Simulation summary

Crystal  Space group  System  Method  Remark  Result  lab value
face-centered cubic Al  -  -  EAM (force field)  -  mean atomic volume 16.6 Å³/atom  volume = 16.60 Å³/atom (diffraction)
La3InN  Pm-3m  on the lattice of Lu3InN  SevenNet-l3i5 (machine-learned potential)  without LO-TO splitting  ω_max(Γ) 313 1/cm  -